Experimentally, Na3PS4 (P-421c) has a volume of 21.44 Å³/atom (300 K, diffraction). Calculations on tetragonal Na3PS4 with r2SCAN meta-GGA yield a volume of 21.3 Å³ per atom.

With r2SCAN meta-GGA, we obtain for BiAl2S4 in P4/nnc a volume of 24.8 Å³ per atom.

Calculations on Ru2Ba3O9 in R-3c with r2SCAN meta-GGA yield a volume of 14.4 Å³ per atom.

Calculations on CuNb2C MAX phase with r2SCAN meta-GGA yield a volume of 14.0 Å³ per atom.

With r²SCAN+rVV10, we obtain for VFeSe2 in P-4m2 a volume of 20.7 Å³ per atom.

Calculations on TiMgF6 in Fm-3m with r2SCAN meta-GGA yield a volume of 14.2 Å³ per atom.

Calculations on LaCN2F in Cmcm with r2SCAN meta-GGA yield a volume of 13.3 Å³ per atom.

With r2SCAN meta-GGA, we obtain for CaB2C6 in Fmm2 a volume of 11.4 Å³ per atom.

As measured, C4H14MnN8O6 (P-1) has a volume of 9.39 Å³/atom (293 K, diffraction). Calculations on C4H14MnN8O6 in P-1 with r²SCAN+rVV10 yield a volume of 9.3 Å³ per atom.

Calculations on CrCoS2 in P-4m2 with r²SCAN+rVV10 yield a volume of 17.9 Å³ per atom.

Measurements on BaZn3V2O10H2 (R-3m) find a volume of 12.01 Å³/atom (293 K, diffraction). With r2SCAN meta-GGA, we obtain for BaZn3V2O10H2 in R-3m a volume of 11.8 Å³ per atom.

Calculations on Ir4Sr7O15 in P21 with r2SCAN meta-GGA yield a volume of 13.9 Å³ per atom.

When Pd16S7 (I-43m) is measured, the volume is 15.48 Å³/atom (diffraction). Calculations on vasilite (Pd16S7) with r2SCAN meta-GGA yield a volume of 15.8 Å³ per atom.

With r2SCAN meta-GGA, we obtain for ZnMgO2 in I-42d a volume of 11.8 Å³ per atom.

In experiments on YbFeO3 (Pnma), the volume is 11.01 Å³/atom (diffraction). Calculations on orthoferrite YbFeO3 in Pnma with r²SCAN+U yield a volume of 11.0 Å³ per atom.

Calculations on In3AgSb2Te2 in P-4m2 with r²SCAN+rVV10 yield a volume of 34.1 Å³ per atom.